First-principles data

Task: estimate the HSE06 result for K$_2$Zn$_2$Te$_2$S in C2/m.
Answer: calculated band gap 2.5 eV

Q: What does HSE06 give for YAuTe$_2$ in Cm?
A: The calculated band gap is 1.1 eV.

Task: estimate the GW (G₀W₀@r2SCAN) result for AgGaTeS in Cc.
Answer: calculated band gap 1.7 eV

Q: What does HSE06 give for NaCu(CO$_3$)$_2$ in R$\bar{3}$?
A: The calculated band gap is 2.1 eV.

Q: What does r²SCAN give for ScHfIrPd in F$\bar{4}$3m?
A: The calculated band gap is 0.0 eV.

Q: What does HSE06 give for LiLa$_2$Fe$_2$Po$_2$O$_{12}$ in P3?
A: The calculated band gap is 1.0 eV.

Q: What does r²SCAN give for Co2NiIrGa4 in R-3m?
A: The calculated band gap is 0.0 eV.

Q: What does r²SCAN give for CaPt$_2$InGe in P4/nmm?
A: The calculated band gap is 0.0 eV.

Task: estimate the HSE06 result for AgInTeSe in I2$_1$2$_1$2$_1$.
Answer: calculated band gap 0.9 eV

Task: estimate the HSE06 result for In$_3$O$_4$ in Fd$\bar{3}$m.
Answer: calculated band gap 0.0 eV

Q: What does HSE06 give for InTi$_4$Te$_8$ in R$\bar{3}$m?
A: The calculated band gap is 0.0 eV.

Q: What does r2SCAN+rVV10 give for OsHBrCl$_6$ in P1?
A: The calculated band gap is 0.3 eV.

Q: What does r²SCAN give for YbPdSn in P$\bar{6}$2m?
A: The calculated band gap is 0.0 eV.

Q: What does HSE06 give for rubidium strontium phosphate (RbSrPO$_4$) in P2$_1$/m?
A: The calculated band gap is 6.5 eV.

Task: estimate the HSE06 result for alpha-manganese(II,III) oxide.
Answer: calculated band gap 2.8 eV

Task: estimate the r²SCAN result for Rh3Zn2Ga in P4/mmm.
Answer: calculated band gap 0.0 eV

Task: estimate the r²SCAN result for LaCo$_2$AlC in Cmcm.
Answer: calculated band gap 0.0 eV

Task: estimate the HSE06 result for RbKZrF$_6$ in P$\bar{3}$1c.
Answer: calculated band gap 9.1 eV

Task: estimate the HSE06 result for LiMnInCl$_6$ in P4$_2$nm.
Answer: calculated band gap 4.0 eV

Task: estimate the HSE06 result for SrCuNpO$_5$ in P$\bar{1}$.
Answer: calculated band gap 2.7 eV

Q: What does HSE06 give for CsInMo$_2$O$_8$ in P$\bar{3}$m1?
A: The calculated band gap is 5.8 eV.

Q: What does r²SCAN give for La$_2$Pd$_4$AgZn$_3$ in P$\bar{4}$m2?
A: The calculated band gap is 0.0 eV.

Q: What does r2SCAN+rVV10 give for Nb2Se3 in C2/m?
A: The calculated band gap is 0.0 eV.
Measurements on Nb2Se3 (P21/m) find a band gap of 0 eV (a metal, no gap).

Q: What does r²SCAN give for MgPdPtCu in Pmmm?
A: The calculated band gap is 0.0 eV.

Q: What does r²SCAN give for CsBa$_2$ReO$_6$ in R$\bar{3}$?
A: The calculated band gap is 2.5 eV.

Task: estimate the HSE06 result for K$_3$ZrSe$_3$ in C2/m.
Answer: calculated band gap 1.0 eV

Q: What does HSE06 give for K2NiPt3O6 in R-3m?
A: The calculated band gap is 0.0 eV.

Q: What does HSE06 give for La$_6$CoGe$_2$S$_{14}$ in P3?
A: The calculated band gap is 2.8 eV.

Task: estimate the r²SCAN result for Ca$_2$Zn$_5$Al$_3$ in Ibam.
Answer: calculated band gap 0.0 eV

Q: What does HSE06 give for LaCuMnSe$_3$ in P2$_1$/m?
A: The calculated band gap is 1.5 eV.

Task: estimate the HSE06 result for CsPt(HF2)F4 in C2.
Answer: calculated band gap 4.5 eV

Q: What does HSE06 give for triclinic RbK₆NaO in P1, No. 1?
A: The calculated band gap is 0.0 eV.